Simulation summary

Compound	Space group	experiment	Theory	Result
BiSbO4	Pnna	BiSbO4 (C2/c): volume = 12.86 Å³/atom (293 K, diffraction)	r2SCAN meta-GGA	average volume per atom 13.5 Å3/atom
ThNI	P4/nmm	-	HSE06 hybrid DFT	theoretical band gap E_g 3.73 eV